r2SCAN gives V₂Ni [#69] (+2% biaxial strain in the (010) plane) (remark: without LO-TO splitting) a highest phonon wavenumber at q = 0 (without LO–TO splitting) of 278 cm-1.
TM predicts that CdPbSb2 [I-42d] (remark: doubtful: it includes the strain energy of another functional's geometry) has an enthalpy of formation of 0.20 eV per atom.
r2SCAN predicts that ZrTiNSe [#160] has an electronic density of states near the Fermi level (within about 0.2 eV) of 0.540 states/eV per atom, a Fermi velocity averaged over the Fermi surface of 4.090 10⁵ m/s, an intraband plasma frequency ω_p (isotropic average) of 4.269 eV, an in-plane Drude plasma frequency of 4.377 eV, a ħω_p,c of 4.046 eV and a bulk resistivity × MFP, directional mean of 12.59 10⁻¹⁶ Ω m².
PBEsol predicts that BaAg₂Si₂ [#139] (on the lattice of BaAg2Ge2) (remark: without LO-TO splitting) has a highest phonon wavenumber at q = 0 (without LO–TO splitting) of 298 cm-1.
r2SCAN predicts that Ta2Ru [I4/mmm] has a unit cell dimension a of 3.181 Å, a unit-cell edge length c of 9.761 Å, a crystallographic density D_x of 15.56 g/cm³, an average nearest-neighbor distance of 2.755 Å and a shortest Ru nearest-neighbor distance of 2.755 Å.
HSE06 predicts that RuAl₃ [#223] has an atomic volume of 14.4 A^3/atom.
MS0 predicts that WC-type MoP (+4.5% shear strain between [0001] and [11-20]) has an electronic density of states near the Fermi level (within about 0.2 eV) of 0.365 states/eV per atom, a Fermi velocity averaged over the Fermi surface of 6.472 10⁵ m/s, an intraband plasma frequency ω_p (isotropic average) of 5.519 eV, a bulk resistivity × MFP, directional mean of 11.51 10⁻¹⁶ Ω m², an E_strain of 16.31 meV/atom and a shear stress of 8.110 GPa.
r2SCAN predicts that ordered RuGa₀.₅Al₀.₅ [#123] (on the lattice of Co2GaAl) has a product of resistivity and electron mean free path in the ab plane of 5.397 10⁻¹⁶ Ω m² and a ρ_0λ along c of 5.435 10⁻¹⁶ Ω m².
PBEsol predicts that CuHg₂AlSe₄ [#121] has an enthalpy of formation of -0.39 eV per atom.
r2SCAN predicts that Cu₃Sn [#194] (+1.5% shear strain between [1-100] and [11-20]) (remark: doubtful) has an electronic density of states near the Fermi level (within about 0.2 eV) of 0.277 states/eV per atom.
As measured, FeCr2S4 (Fd-3m) at ambient pressure has a volume of 17.85 Å³/atom (diffraction). HSE06 gives FeCr₂S₄ [#12] (at 6 GPa) an atomic volume of 12.8 A^3/atom.
HSE06 gives ordered InAs₀.₂₅Sb₀.₇₅ [#160] an atomic volume of 33.4 A^3/atom.
r2SCAN predicts that ScIn₂Al [#123] has an electronic density of states near the Fermi level (within about 0.2 eV) of 0.425 states/eV per atom, an intraband plasma frequency ω_p (isotropic average) of 5.874 eV, an in-plane Drude plasma frequency of 5.991 eV, a ħω_p,c of 5.631 eV, a bulk resistivity × MFP, directional mean of 12.65 10⁻¹⁶ Ω m² and a product of resistivity and electron mean free path in the ab plane of 12.14 10⁻¹⁶ Ω m².
PBEsol predicts that Y₆BiO₁₂ [#148] (-1.6% uniaxial strain along [0001]) has an atomic volume of 13.6 A^3/atom.
r2SCAN gives ordered SnS₀.₂Se₀.₆Te₀.₂ [#160] (-0.75% uniaxial strain along [0001]) a strain averaged over the two transverse directions of -0.338 %.
r2SCAN gives BaPbWO₆ [#149] (remark: doubtful) a harmonic average of the effective mass of holes over crystal directions of 4.928 mₑ.